Within r2SCAN+rVV10, orthorhombic HgK₂Sn (#63) is found to have a D_calc of 4.53 g cm⁻³, a decomposition energy ΔEd (compound minus competing phases) of -10 meV per atom and an energy of cohesion of 1.83 eV/atom.
orthorhombic GaKNa₂O₃ (#62) was studied in r²SCAN, where its D_calc equals 3.34 g cm⁻³, its decomposition energy ΔEd (compound minus competing phases) equals -10 meV per atom and its energy of cohesion equals 3.87 eV/atom.
ilmenite-type MnNiO₃ (#148) was studied in r2SCAN+U, where its cell volume per atom equals 9.5 Å³/atom.
Within r²SCAN, tetragonal LiPt₂Zn (#139) is found to have a room-temperature resistivity of 4.3 μΩ-cm.
Within r²SCAN, tetragonal BeCuMgPd (#129) is found to have a room-temperature resistivity of 7.1 μΩ-cm.
rhombohedral Ca₂CoO₆Ta (#148) was studied in r2SCAN+U, where its total magnetic moment per atom equals 0.00 μB/atom.
Within r2SCAN+rVV10, Rb2SiAs2 (Ibam) is found to have a lowest zone-centre optical mode frequency of 58 cm⁻¹ and a top of the phonon spectrum at Γ with the LO–TO correction applied of 415 cm⁻¹.
Within r2SCAN+rVV10, trigonal Cs₂TeO₃ (caesium tellurite) (#147) is found to have a D_calc of 4.76 g cm⁻³, a decomposition energy ΔEd (compound minus competing phases) of -114 meV per atom and an energy of cohesion of 3.77 eV/atom.
Within Boltzmann equation in PET-MAD, on a structure that the potential relaxed and DFT didn't, orthorhombic GeRuTe (#31) (temperature: 300) is found to have a MLIP-BTE fraction of phonon thermal conductivity arising from intermode tunneling at 300 K of 0.0 %, a Γ_4ph/Γ_total of heat-carrying modes (300 K, BTE, ML potential) of 6 % and a MLIP-BTE mean free path Λ50 at 50% thermal conductivity accumulation at 300 K of 53.8 nm.
Within r2SCAN+rVV10, orthorhombic O₃PbSr₂ (#44) is found to have a decomposition energy ΔEd (compound minus competing phases) of 38 meV per atom and an energy of cohesion of 5.00 eV/atom.
Within r²SCAN, K2Sn2Ge2O7 (P-3m1) is found to have a computed Kane energy parameter of the lowest vertical band-to-band transition of 1.83 eV.
triclinic Cl₆Li₂Se (#1) was studied in r2SCAN+rVV10, where its formation energy per atom equals -1.20 eV/atom.
Within HSE, cubic antiperovskite Ca₃GeO is found to have a computed band gap of 0.48 eV. Experimentally, Ca3GeO (Imma) has a band gap of 0.8 eV (powder, diffuse reflectance).
orthorhombic BCuPt (#43) was studied in r²SCAN, where its formation energy per atom equals -0.07 eV/atom.
tetragonal BeLiP (#129) was studied in G0W0@r2SCAN (without spin-orbit coupling, for such light atoms), where its computed lowest direct G₀W₀ quasiparticle gap including SOC equals 2.62 eV and its computed minimum direct gap minus fundamental gap from G0W0 with spin-orbit coupling equals 0.45 eV.
TlInS2 (P63/mmc) was studied in r2SCAN+rVV10, where its CBM effective mass equals 0.50 m_0.
orthorhombic ICl (iodine(I) chloride) (#62) was studied in r2SCAN+D4, where its principal component of the electric field gradient at the chlorine nucleus equals 33.03 10²¹ V/m², its field-gradient asymmetry (Vxx − Vyy)/Vzz at the Cl nucleus equals 0.11, its pure quadrupole resonance frequency of ³⁵Cl equals 32.68 MHz and its magnitude of the quadrupole coupling constant (QCC) of ³⁵Cl equals 65.24 MHz.
Within r²SCAN, β2-F₆Na₂Th is found to have a max. k_t² of 0.8 %, a highest longitudinal piezoelectric charge constant of 5.1 pC/N, a largest e33 over all crystal orientations of 0.20 C/m², a max. clamped-film piezoelectric constant e31,f of 0.36 C/m², a maximum longitudinal piezoelectric voltage coefficient of 84.3 mV m/N and a maximum energy harvesting figure of merit e31,f²/ε of 2.2 GPa.
Within r²SCAN, BaPd2P2 (I4/mmm) is found to have a width of the hyperbolic energy window of 0.00 eV, a CIELAB chroma C*ab of 19, a L* of 67, an a* of 2, a CIELAB b* of 19 and a lowest of the three principal plasma energies of 2.54 eV.
Within r²SCAN, Ba(OH)F (Pmn21) is found to have a clamped-ion dielectric permittivity ε(∞) of 2.39, a lowest zone-centre optical mode frequency of 53 cm⁻¹, a top of the phonon spectrum at Γ with the LO–TO correction applied of 3651 cm⁻¹ and an average frequency of the IR-active modes of 91 cm⁻¹.
Within r2SCAN+rVV10, trigonal O₂₄P₅Tl₁₈V (#143) is found to have a pressure coefficient of the mean refractive index of 87.19 10⁻³ per GPa, a maximum stress-optic constant C of 32.46 per TPa, a max. AOFM for longitudinal acoustic waves of 268.7 10⁻¹⁵ s³/kg and a Brillouin figure (n⁷p²/ρv)_max of 2143.8 10⁻⁹ m² s/kg.
Within HSE, tetradymite (Bi2Te2S) (R-3m) is found to have a computed band gap of 0.78 eV. When it is measured, the band gap is 0.22 eV (polycrystal, from the Seebeck coefficient against temperature).
Within r²SCAN, tetragonal Bi₂F₃KO₂ (#139) is found to have a D_calc of 7.09 g cm⁻³ and an energy of cohesion of 3.88 eV/atom.
tetragonal LaNi₂P₂ (#139) was studied in GGA-PBEsol, where its room-temperature resistivity equals 23.7 μΩ-cm. Experimentally, it has a resistivity of 152 μΩ cm (polycrystal, 300 K, four-probe ac).
Within r²SCAN, LiLaGe2 (Pnma) is found to have a cell volume per atom of 21.7 Å³/atom. Experimentally, it has a volume of 21.35 Å³/atom (200 K, diffraction).
Within r²SCAN, FeB-type hafnium monoboride is found to have a solar absorptance αs (flat surface) of 51 %, a −ε′/ε″ (633 nm) of 0.00, a reflectivity at 633 nm of 42 %, a reflectance difference between polarizations at 633 nm of 15 points and a principal plasma energy ratio ħω_p,mid/ħω_p,max of 0.61.
Within r²SCAN, orthorhombic LiNSr (#62) is found to have a cell volume per atom of 16.5 Å³/atom.
hexagonal CaGa₂N₂ (#194) was studied in r²SCAN, where its clamped-ion permittivity ε∞ computed with the r2SCAN functional equals 7.05.
Within r²SCAN, HoScB4 (P6/mmm) is found to have a phonon-limited resistivity at 300 K along the most conductive direction (r2SCAN) of 11.64 μΩ-cm, a resistivity ratio of the least conductive to the most conductive direction at the r2SCAN level of 1.07, a Ziman resistivity ρe-ph at T = 77 K (r²SCAN) of 0.83 μΩ-cm, a temperature coefficient of the phonon-limited resistivity at 300 K of 0.503 % per K, a τ_Drude (300 K, r2SCAN) of 14.2 fs and a r2SCAN plasma frequency of 5.38 eV.
orthorhombic BF₂ORb (#36) was studied in r²SCAN, where its cell volume per atom equals 14.7 Å³/atom.
tetragonal GeTe₂ (germanium ditelluride) (#122) was studied in r2SCAN+rVV10, where its D_calc equals 5.36 g cm⁻³ and its energy of cohesion equals 3.04 eV/atom.
Within Boltzmann equation in PET-MAD, on a structure that the potential relaxed and DFT didn't, K3AuGe4 (Pmmn) (temperature: 300) is found to have a MLIP-BTE fraction of phonon thermal conductivity arising from intermode tunneling at 300 K of 13 %, a Γ_4ph/Γ_total of heat-carrying modes (300 K, BTE, ML potential) of 17 % and a MLIP-BTE mean free path Λ50 at 50% thermal conductivity accumulation at 300 K of 13.9 nm.